SrMnC2O6 (space group R32) was studied in r2SCAN+U, where its volume per atom equals 12.2 Å^3/atom.

Within DFT (r2SCAN), GeTe2 (space group I4_1/acd) is found to have a volume per atom of 36.9 Å^3/atom.

V3SrO9 (space group C222_1) was studied in DFT (r2SCAN), where its volume per atom equals 17.0 Å^3/atom.

Within DFT (r2SCAN), Ta2HfON4 (space group Cmcm) is found to have a volume per atom of 13.3 Å^3/atom.

BaNiC2 (space group P41) was studied in r2SCAN+rVV10, where its volume per atom equals 15.4 Å^3/atom.

RhBO3 (space group Cmcm) was studied in DFT (r2SCAN), where its volume per atom equals 9.5 Å^3/atom.

AlPt4Li3 (space group Im-3m) was studied in DFT (r2SCAN), where its volume per atom equals 12.9 Å^3/atom.

Within DFT (r2SCAN), ZnB12C2 (space group Imma) is found to have a volume per atom of 7.2 Å^3/atom.

Sn4La8O3 (space group Pmm2) was studied in r2SCAN+rVV10, where its volume per atom equals 28.0 Å^3/atom.

Within r2SCAN+rVV10, AlSiP3 (space group Pnma) is found to have a volume per atom of 18.4 Å^3/atom. In the lab, it shows a volume of 17.61 Å³/atom (diffraction).

AlLa3Po6 (space group Cmc2_1) was studied in DFT (r2SCAN), where its volume per atom equals 39.2 Å^3/atom.

Within r2SCAN0, K2Hf3O8 (space group P2_1/m) is found to have a volume per atom of 14.7 Å^3/atom.

Within r2SCAN+rVV10, CaSnTe2 (space group P4/nmm) is found to have a volume per atom of 32.0 Å^3/atom.

AlBeAsPo (space group R3m) was studied in r2SCAN+rVV10, where its volume per atom equals 23.8 Å^3/atom.

Within DFT (r2SCAN), Sn2La4O (space group I4/mmm) is found to have a volume per atom of 30.1 Å^3/atom.

Mg2BC (space group R3m) was studied in DFT (r2SCAN), where its volume per atom equals 11.5 Å^3/atom.

Within DFT (r2SCAN), Pt3Pb2Sb (space group Cmcm) is found to have a volume per atom of 21.9 Å^3/atom.

Within r2SCAN+rVV10, cinnabar HgTe (space group P3_121) is found to have a volume per atom of 30.8 Å^3/atom. In experiments on HgTe (F-43m), the volume is 33.70 Å³/atom (diffraction).

Within DFT (r2SCAN), CoU (space group I2_13) is found to have a volume per atom of 15.3 Å^3/atom. Experiment gives CoU (I213) a volume of 16.05 Å³/atom (diffraction).

2H-BaNiO3 (space group P63/mmc) was studied in r2SCAN+U+rVV10, where its volume per atom equals 13.0 Å^3/atom. When BaNiO3 (P63/mmc) is measured, the volume is 13.20 Å³/atom (diffraction).

Within DFT (PBEsol), Ga3Mg6Li (space group P6_3mc) is found to have a volume per atom of 20.1 Å^3/atom.

RhNdSe3 (space group Cmcm) was studied in DFT (r2SCAN), where its volume per atom equals 21.5 Å^3/atom.

Within r2SCAN+U, NbTa3Cu2O11 (space group Cc) is found to have a volume per atom of 12.3 Å^3/atom.

V6PtHgBa10O24 (space group P3m1) was studied in r2SCAN+U, where its volume per atom equals 17.2 Å^3/atom.